C₇H₂Ag₂O₆ (C2/c) | r2SCAN+rVV10 | modulus of elasticity in shear: 14.8 GPa | Young's modulus of elasticity: 39.8 GPa | Poisson's ratio (μ): 0.35 | crystallographic density Dx: 3.71 g/cm^3 | bulk modulus of elasticity: 31.8 GPa | elastic anisotropy (universal index): 13
CaLaPd2P2 (P-3m1) | r²SCAN | modulus of elasticity in shear: 43.0 GPa | Young's modulus of elasticity: 112 GPa | Poisson's ratio (μ): 0.30 | crystallographic density Dx: 6.14 g/cm^3 | bulk modulus of elasticity: 90.7 GPa | elastic anisotropy (universal index): 0.55
β-ReO₂ | r²SCAN | modulus of elasticity in shear: 168 GPa | Young's modulus of elasticity: 423 GPa | Poisson's ratio (μ): 0.26 | crystallographic density Dx: 11.6 g/cm^3 | bulk modulus of elasticity: 292 GPa | elastic anisotropy (universal index): 1.1; vs experiment: density 11.4 g/cm³ (orthorhombic)
RuOF2 (P21/c) | r²SCAN | modulus of elasticity in shear: 29.0 GPa | Young's modulus of elasticity: 74.5 GPa | Poisson's ratio (μ): 0.28 | crystallographic density Dx: 5.00 g/cm^3 | bulk modulus of elasticity: 52.9 GPa | elastic anisotropy (universal index): 0.91
Nb1 P1 Ti1 (Pnma) | r²SCAN | modulus of elasticity in shear: 119 GPa | Young's modulus of elasticity: 296 GPa | Poisson's ratio (μ): 0.24 | crystallographic density Dx: 6.34 g/cm^3 | bulk modulus of elasticity: 192 GPa | elastic anisotropy (universal index): 0.23
In1 Pd2 (Pnma) | r²SCAN | modulus of elasticity in shear: 38.3 GPa | Young's modulus of elasticity: 106 GPa | Poisson's ratio (μ): 0.38 | crystallographic density Dx: 11 g/cm^3 | bulk modulus of elasticity: 146 GPa | elastic anisotropy (universal index): 1.3
Ba5 Pt1 Se4 (I4/mmm) | r2SCAN+rVV10 | modulus of elasticity in shear: 22.9 GPa | Young's modulus of elasticity: 57.8 GPa | Poisson's ratio (μ): 0.26 | crystallographic density Dx: 5.64 g/cm^3 | bulk modulus of elasticity: 40.9 GPa | elastic anisotropy (universal index): 1.2
As1 Au1 Se1 (Pca2₁) | r2SCAN+rVV10 | modulus of elasticity in shear: 20.1 GPa | Young's modulus of elasticity: 52.3 GPa | Poisson's ratio (μ): 0.30 | crystallographic density Dx: 8.33 g/cm^3 | bulk modulus of elasticity: 33.8 GPa | elastic anisotropy (universal index): 6.7
Al3 Mn2 Pd1 (P4/mmm) | r²SCAN | modulus of elasticity in shear: 69.6 GPa | Young's modulus of elasticity: 171 GPa | Poisson's ratio (μ): 0.23 | crystallographic density Dx: 5.89 g/cm^3 | bulk modulus of elasticity: 104 GPa | elastic anisotropy (universal index): 1.8
HfZrTiNb (P4mm) | r²SCAN | modulus of elasticity in shear: 37.9 GPa | Young's modulus of elasticity: 102 GPa | Poisson's ratio (μ): 0.35 | crystallographic density Dx: 8.39 g/cm^3 | bulk modulus of elasticity: 112 GPa | elastic anisotropy (universal index): 0.19; vs experiment: HfZrTiNb (bcc solid solution, Im-3m): bulk modulus 88.3 GPa (synchrotron XRD in diamond anvil cell)
Au1 Ni1 Ta1 (C2/m) | r²SCAN | modulus of elasticity in shear: 60.5 GPa | Young's modulus of elasticity: 166 GPa | Poisson's ratio (μ): 0.37 | crystallographic density Dx: 16.1 g/cm^3 | bulk modulus of elasticity: 209 GPa | elastic anisotropy (universal index): 5.0
ScFe2Ge2 (I4/mmm) | r²SCAN | modulus of elasticity in shear: 53.4 GPa | Young's modulus of elasticity: 140 GPa | Poisson's ratio (μ): 0.31 | crystallographic density Dx: 6.46 g/cm^3 | bulk modulus of elasticity: 120 GPa | elastic anisotropy (universal index): 0.83